Calculated properties

| crystal | symmetry | case | observed | theory | remark | result |
|---|---|---|---|---|---|---|
| AgCrTiS4 | Imma | - | - | r2SCAN meta-GGA | - | theoretical density 4.150 g/cc; average nearest-neighbour interatomic distance 2.434 Å; a-axis lattice constant 7.196 Å; b lattice parameter 7.325 Å; lattice parameter c 10.20 Å; average nearest-neighbor distance around Ag (CN = 4) 2.445 Å |
| indium(II) sulfide (InS) | - | Sb incorporated on the S sublattice in a sheet, 5.56% Sb | - | GGA-PBE | - | vertical height h between the lowest and highest atoms 5.609 Å; average distance from the dopant site to its 3 nearest neighbors 2.772 Å; areal strain based on area per atom 2.457 % |
| Al2SbAs | P-4m2 | - | - | GGA-PBEsol | - | a-axis lattice constant 4.183 Å; lattice parameter c 5.924 Å |
| YSc4N5 | R-3m | C substituting for N (site 1 of 3), 1 in 15 | - | GGA-PBEsol | - | a-axis lattice constant 3.222 Å; lattice parameter c 39.62 Å; average distance from the dopant site to its 6 nearest neighbors 2.341 Å; lattice volume change on a per-atom basis 0.821 % |
| tetragonal CuAl | P4/mmm | - | - | GGA-PBE | - | density of states within about 0.2 eV of the Fermi energy 0.310 states/eV per atom; average Fermi velocity 9.423 10⁵ m/s |
| In2GaN3 | P3m1 | - | - | DFT-LDA | - | a-axis lattice constant 3.381 Å; lattice parameter c 16.58 Å |
| TiSiC2 | R3m | (11-20) surface, 9.5 Å film | - | GGA-PBE | - | VBM depth below vacuum 4.24 eV |
| triclinic NbSe<sub>2</sub>Br<sub>2</sub> | P-1 | - | - | DFT-LDA | - | theoretical minimum direct band gap 0.832 eV |
| (10-11) rhombohedral Zr<sub>4</sub>HfSe<sub>10</sub> surface | R-3m | 8.5 Å film | - | GGA-PBE | - | CBM depth below vacuum 5.39 eV |
| monoclinic Al<sub>2</sub>Sc<sub>2</sub>YN<sub>5</sub> | C2/m | - | - | DFT-LDA | - | hole effective mass m<sub>h</sub>* harmonically averaged over directions 0.419 mₑ |
| orthorhombic Sn<sub>3</sub>GeO<sub>8</sub> | Cmmm | neutral Sn vacancy (site 2 of 2), 24-atom cell | - | GGA-PBEsol | - | total magnetization of the cell 3.998 μ_B; highest spin magnetic moment among all atomic sites 0.341 μ_B |
| (11-20) rhombohedral Ni<sub>2</sub>PtCo<sub>2</sub> surface | R3m | 6.4 Å film | - | GGA-PBEsol | - | average nearest-neighbour interatomic distance 2.376 Å; geometric slab thickness excluding atomic radii 5.403 Å; shortest interatomic distance d<sub>min</sub> 2.298 Å |
| monoclinic Zn<sub>5</sub>MgO<sub>6</sub> | Cm | Cu incorporated on the Zn sublattice (site 5 of 5), 1 in 15 | - | r2SCAN meta-GGA | - | total magnetization of the cell 1 μ_B; highest spin magnetic moment among all atomic sites 0.660 μ_B |
| monoclinic hafnium titanate (HfTiO<sub>4</sub>) | C2/m | (100) face, 18.3 Å film | - | GGA-PBE | - | average nearest-neighbour interatomic distance 1.913 Å; geometric slab thickness excluding atomic radii 18.20 Å; shortest interatomic distance d<sub>min</sub> 1.814 Å |
| cubic aluminium nitride (AlN) | Fm-3m | (110) face, 21.5 Å film | - | PET-MAD-S 1.6 (machine-learned potential) | - | surface energy γ 3.41 J m⁻² |
| orthorhombic TiZrGe<sub>2</sub>Si<sub>2</sub> | F222 | - | - | r2SCAN meta-GGA | - | average nearest-neighbor distance around Zr (CN = 10) 2.813 Å |
| rhombohedral moly disulfide | - | - | volume = 17.68 Å³/atom (diffraction) | r²SCAN+D3(BJ) | - | average volume per atom 17.8 A^3/atom |
| (110) tetragonal ScYN<sub>2</sub> surface | P4/mmm | 16.6 Å film | - | PET-OMat-S (machine-learned potential) | - | surface energy γ 0.93 J m⁻² |
| B20 PtAl | P213 | neutral Al vacancy, 32-atom cell, Pt-rich | - | PET-MAD-S 1.6 (machine-learned potential) | - | formation energy E<sub>f</sub> 0.47 eV |
| LiI | Fm-3m | - | band gap = 6.1 eV (rock salt, mostly low-temperature values) | PBEsol+D3 | - | theoretical minimum direct band gap 4.565 eV |
| (11-20) rhombohedral Pb<sub>2</sub>TeS surface | R-3m | 8.7 Å film | - | optB88-vdW | doubtful: it includes the strain energy of another functional's geometry | surface energy γ 0.38 J m⁻² |
| (11-20) hexagonal Au<sub>2</sub>Sr surface | P6/mmm | 9.6 Å film | - | GGA-PBE | - | average nearest-neighbour interatomic distance 2.935 Å; geometric slab thickness excluding atomic radii 7.198 Å; shortest interatomic distance d<sub>min</sub> 2.716 Å |
| trigonal MoTaSe<sub>2</sub>Te<sub>2</sub> | P3m1 | I incorporated on the Te sublattice (next to 3 Ta), 1 in 8 | - | r²SCAN+D3(BJ) | - | a-axis lattice constant 3.492 Å; lattice parameter c 13.55 Å; lattice volume change on a per-atom basis 0.167 % |
| calcite-type gallium orthoborate | - | N incorporated on the O sublattice, 4.17% N | - | GGA-PBE | - | theoretical largest energy gap near the Fermi level 2.139 eV; theoretical HOMO-LUMO gap 1.584 eV |
| orthorhombic SnGeSe<sub>2</sub> | Pmc2<sub>1</sub> | - | - | rev-vdW-DF2 | - | theoretical minimum direct band gap 0.877 eV |
| Sn3Se2S4 | P-1 | sheet, 1 layer | - | PBE+D3(BJ) | - | theoretical band gap 1.28 eV |
| Sn2Pb6Se5TeS2 | Pm | - | - | GGA-PBEsol | - | alloy formation enthalpy from the Pm parent compounds Sn<sub>2</sub>Pb<sub>6</sub>Se<sub>5</sub>Te<sub>3</sub> and Sn<sub>2</sub>Pb<sub>6</sub>Se<sub>5</sub>S<sub>3</sub> 13.14 meV atom⁻¹ |
| γ′-AlCu<sub>3</sub> | - | - | - | r2SCAN meta-GGA | - | density of states within about 0.2 eV of the Fermi energy 0.310 states/eV per atom |
| wurtzite SiGe | - | - | - | Tersoff (force field) | - | enthalpy of mixing ΔH<sub>mix</sub> with respect to pure P63/mmc silicon and P63/mmc germanium 8.959 meV atom⁻¹ |
| ScBiSeTe<sub>2</sub> | - | neutral Bi vacancy in a sheet, 20-atom cell | - | GGA-PBE | doubtful | vacuum work function 5.28 eV |
| perovskite caesium calcium fluoride | - | - | - | SevenNet-l3i5 (machine-learned potential) | - | average volume per atom 19.2 A^3/atom |
| hexagonal Hf<sub>2</sub>N<sub>2</sub>S | P6<sub>3</sub>/mmc | C incorporated on the N sublattice, 1 in 12 | - | MACE-MPA-0 (machine-learned potential) | - | substitution energy 2.92 eV |